tetragonal intermetallic Pt2AgZn (P4/mmm, #123) / DFT-HSE06 / average volume per atom: 15.2 Å^3/atom
HfZrSn2S8 (C2/m) / MACE-MPA-0 (machine-learned potential) / average volume per atom: 24.1 Å^3/atom
orthorhombic EuMnSbF (Pmmn, #59), under 1.5 GPa pressure / DFT-r2SCAN / average volume per atom: 20.8 Å^3/atom [experimental value: EuMnSbF (P4/nmm) at ambient pressure: volume = 21.93 Å³/atom (293 K, diffraction)]
monoclinic platinum arsenide (PtAs2) (C2/c, #15) / DFT (LDA) / average volume per atom: 19.2 Å^3/atom [experimental value: PtAs2 (Pa-3): volume = 17.71 Å³/atom (diffraction)]